Calculated properties

PET-OMat-S (machine-learned potential) run on HfTe2I2, 2D sheet finished: lowest optical-branch frequency at the BZ center (negative for an imaginary mode) = 40.36 cm^-1
DFT (PBEsol) run on MoZrTiN3 (P3m1) finished: atomic volume = 10.3 Å^3/atom
GLLB-SC run on BeHgZn2Te4 (C2) finished: theoretical minimum direct band gap = 1.673 eV
DFT (r2SCAN) run on orthorhombic Ba4Ti2PtO10 (Cmce) (remark: doubtful) finished: hole effective mass mh* harmonically averaged over directions = 2.550 m_e
hybrid DFT (HSE06) run on WMoSe4, 2D sheet, uniaxial strain of +1.5% parallel to the shortest primitive vector finished: electron affinity χ = 3.58 eV
PET-OMat-S (machine-learned potential) run on tetragonal Sc4YN5 (I4/mmm), ε_[001] = +1%, uniaxial finished: atomic volume = 12.3 Å^3/atom
DFT (PBE) run on double perovskite Ba2LuNbO6 finished: Poisson's ratio νH in the Hill approximation = 0.244, polycrystalline longitudinal sound velocity = 6.050 km s⁻¹, vt (polycrystal) = 3.519 km s⁻¹, Debye temperature derived from elastic moduli = 471.5 K
DFT (PBE) run on orthorhombic FeGe2 (Fmmm), at a pressure of 20 GPa finished: theoretical energy band gap = 0.00 eV; vs experiment: FeGe2 (I4/mcm) at ambient pressure: band gap 0 eV (metallic, no gap)
GLLB-SC run on orthorhombic Ga6NP5 (C222) finished: hole effective mass mh* harmonically averaged over directions = 0.256 m_e
hybrid DFT (HSE06) run on rhombohedral Ba2SrWO6 (R-3) finished: theoretical minimum direct band gap = 4.460 eV
DFT (PBE) run on orthorhombic NiGe (Pnma), under +3% shear between [100] and [010] finished: theoretical energy band gap = 0.00 eV
SevenNet-l3i5 (machine-learned potential) run on tetragonal K2OsI5Br (I4mm) finished: atomic volume = 39.3 Å^3/atom